DFT results

PET-OMAD-S (machine-learned potential) gives neutral tin on the germanium site (next to 3 Si) in ordered SnSi₁.₅Ge₁.₅C in Cm (30-atom cell, from the pure elements) a defect formation energy of 0.8 eV. PBE+D3(BJ) gives Sb substituting for W in WMoSe4 in P-6m2 (1 in 4) (remark: doubtful: the cell isn't fully relaxed) a substitution energy of 4.4 eV. PBEsol gives Ga₄AlP₄N in Cm a volume of 18 A^3/atom. PBE+D3 gives the (110) surface of Si2N2O in Cmc21 (9.4 Å film) (remark: doubtful: it includes the strain energy of another functional's geometry) a surface energy γ of 2.0 J m⁻². AM05 predicts that the (0001) face of 2H-elemental silver (9.6 Å film) has a DOS near E_F (about ±0.2 eV) of 0.364 states/eV per atom. PBE+D3(BJ) gives bismuth at the tin position in a sheet of SnSb₂Te₄ (under +1% of biaxial strain in its plane, 1 in 4) a work function Φ of 4.1 eV. WC gives the (112̄0) face of PbSnSTe in R3m (8.6 Å film) a surface energy γ of 0.4 J m⁻². r²SCAN predicts that the (110) face of InAl₂N₃ in Cmc2₁ (9.8 Å film) has an EA of 3.5 eV. PBEsol gives ordered Mg₀.₅Zn₀.₅O in P3m1 a stiffness matrix element C44 of 43.11 GPa, a Poisson's ratio (Voigt–Reuss–Hill average) of 0.352, an isotropic aggregate V_P of 6.635 km/s, a polycrystalline transverse sound velocity of 3.167 km/s and a Debye temperature Θ_D from the average sound velocity of 465.4 K. SevenNet-l3i5 (machine-learned potential) predicts that In substituting for Ge in diamond-cubic Ge in Fd-3m (1 in 32) has a substitution energy of 0.5 eV. r²SCAN gives antimony at the sulfur position in ordered CdS₀.₂₅Se₀.₂₅Te₀.₅ in Pm (1 in 4) (remark: doubtful) a total spin moment per cell of 0.500 μB and a largest local magnetic moment (spin contribution) of 0.091 μB. PBE gives the (001) face of B1 lithium hydride (4.0 Å film) an EA of 1.8 eV. PBE+U predicts that hafnium at the vanadium position in zinc metavanadate in C2 (1 in 8) has a total spin moment per cell of 0.998 μB and a largest local magnetic moment (spin contribution) of 0.395 μB. PBE gives oxygen at the nitrogen position (next to 1 Ge and 2 Si) in ordered Ge₀.₅Si₂.₅N₄ in I4̄ (1 in 16) a calculated largest energy gap near the Fermi level of 1.668 eV and a calculated energy gap between occupied and unoccupied states of 0.174 eV. HSE03 gives the (001) face of magnesia in Fm3̄m (10.5 Å film) a calculated band gap of 4.7 eV. Experiment gives bulk MgO (rock-salt, Fm-3m) a band gap of 7.8 eV (approximate). LDA predicts that the (110) face of HfSnS₄ in Imma (10.4 Å film) has a calculated band gap of 1.0 eV. PET-OMAD-S (machine-learned potential) predicts that TiPd₃Si₃Ge in Pm has a volume of 15 A^3/atom. SCAN gives the (010) face of mohite (dicopper tin trisulfide) (11.4 Å film) an EA of 4.8 eV. PBEsol gives Cu in Fm-3m a unit-cell parameter a of 3.571 Å. In the lab, it shows a = 3.615 Å (face-centered cubic, 300 K). PBE gives B6PN5 in P31m a CBM effective mass of 0.42 m_0. PET-OMat-S (machine-learned potential) predicts that neutral silicon on the tin site (next to 1 Si and 3 Sn) in ordered Sn₀.₃₇₅Si₀.₆₂₅ in P1 (32-atom cell, Si-rich) has a defect formation energy of 0.2 eV. PBEsol gives the (001) face of rock-salt cadmium(II) oxide (4.7 Å film) a DOS near E_F (about ±0.2 eV) of 0.114 states/eV per atom. HSE06 gives a neutral lanthanum monovacancy (7-fold site) in La₂Ti₂SiO₉ in C2/m (28-atom cell) (remark: doubtful) a calculated largest energy gap near the Fermi level of 1.784 eV. PBE gives PtNi₃Ge₂Si₂ in Amm2 a DOS near E_F (about ±0.4 eV) of 0.302 states/eV per atom.